Q: What does r2SCAN give for a (100)-oriented surface of MnMg₄STe₄ (space group I-4) (film thickness 19.7 Å)?
A: The magnetic moment per atom is 0.50 μ_B/atom.

Task: estimate the HSE12s result for a (11-20)-oriented surface of Co₄PtNi intermetallic (space group P6/mmm) (film thickness 8.0 Å) (remark: doubtful: the cells may be in different spin or electronic states, so their differences needn't come from the stated change).
Answer: magnetic moment per atom 1.68 μ_B/atom

Q: What does PBEsol give for a slab cut parallel to the (110) plane of Fe₄IrAl₅ intermetallic (about 8 Å thick, with indium in place of the outermost aluminum)?
A: The magnetic moment per atom is 0.75 μ_B/atom.

Task: estimate the r2SCAN result for PuTa₂Rh₉ intermetallic (space group P-3m1).
Answer: magnetic moment per atom 0.32 μ_B/atom

Q: What does PBEsol give for a slab cut parallel to the (110) plane of V₂MoMn intermetallic (about 8 Å thick, with iron in place of the outermost manganese)?
A: The magnetic moment per atom is 0.10 μ_B/atom.

Q: What does r2SCAN+rVV10 give for CoFCl (space group P21/m)?
A: The magnetic moment per atom is 1.00 μ_B/atom.

Task: estimate the LDA result for Mn₂Ni₄Au₂N (manganese nickel gold nitride) (space group I4/mmm) (remark: not the ground state).
Answer: magnetic moment per atom 0.86 μ_B/atom

Q: What does HSE12s give for CoPdNi₂ intermetallic (space group P4/mmm) (remark: doubtful: the cells may be in different spin or electronic states, so their differences needn't come from the stated change)?
A: The magnetic moment per atom is 1.00 μ_B/atom.

Task: estimate the r2SCAN result for CsCrTe2 (space group C2/m).
Answer: magnetic moment per atom 0.75 μ_B/atom

Q: What does LDA give for NiPd₂CoFe₂Mn₂ (space group Fmmm)?
A: The magnetic moment per atom is 1.74 μ_B/atom.

Task: estimate the PBEsol result for Fe₃Sn intermetallic (space group P6₃/mmc).
Answer: magnetic moment per atom 1.64 μ_B/atom
When it is measured, the net moment is 1.7 μB/atom (at 2 K, by SQUID magnetometry, on a single crystal).

Q: What does r2SCAN give for Cu₈Ti₃ intermetallic (space group C2/m)?
A: The magnetic moment per atom is 0.12 μ_B/atom.

Task: estimate the LDA (VWN) result for a slab cut parallel to the (0001) plane of FeCo₄ intermetallic (thickness ≈ 8 Å, indexed as {111} in the underlying cubic cell, Mn substituted for the outermost Co).
Answer: magnetic moment per atom 2.25 μ_B/atom

Task: estimate the HSE06 result for a (010)-oriented surface of V₂Ti₂O₇ (vanadium titanium oxide) (space group P-1) (film thickness 10.0 Å).
Answer: magnetic moment per atom 0.36 μ_B/atom

Q: What does r2SCAN give for a (10-10)-oriented surface of CoV intermetallic (space group P6₃/mmc) (film thickness 8.1 Å) (remark: doubtful)?
A: The magnetic moment per atom is 0.74 μ_B/atom.

Q: What does HSE06 give for a (10-10)-oriented surface of Sc₂FeCo₃ intermetallic (space group P6₃/mmc) (film thickness 12.6 Å)?
A: The magnetic moment per atom is 1.03 μ_B/atom.

Q: What does PBEsol give for a (110)-oriented surface of TiMnRhGe (titanium manganese rhodium germanide) (space group F-43m) (film thickness 8.4 Å)?
A: The magnetic moment per atom is 0.30 μ_B/atom.

Q: What does r2SCAN give for a slab cut parallel to the (110) plane of Y₂RuCo intermetallic (around 7 Å in thickness)?
A: The magnetic moment per atom is 0.36 μ_B/atom.

Q: What does HSE06 give for the (010) surface of VO2 (space group Cmcm) (10.4 Å film)?
A: The magnetic moment per atom is 0.33 μ_B/atom.

Task: estimate the HISS result for a (11-20)-oriented surface of Rb₂NaMnH₆ (rubidium sodium manganese hydride) (space group P-3m1) (film thickness 11.9 Å).
Answer: magnetic moment per atom 0.20 μ_B/atom

Task: estimate the PBEsol result for a (100)-oriented surface of PuAl₄ intermetallic (space group Imma) (film thickness 8.8 Å) (remark: not the ground state).
Answer: magnetic moment per atom 1.13 μ_B/atom

Task: estimate the r2SCAN result for Co4PtNi2 (space group R3m).
Answer: magnetic moment per atom 1.31 μ_B/atom

Task: estimate the HSEsol result for MnTa₂F₁₂ (manganese tantalum fluoride) (space group P-1).
Answer: magnetic moment per atom 0.33 μ_B/atom

Q: What does r2SCAN+rVV10 give for the (001) surface of ZnVO3 (space group P-1) (15.0 Å film)?
A: The magnetic moment per atom is 0.20 μ_B/atom.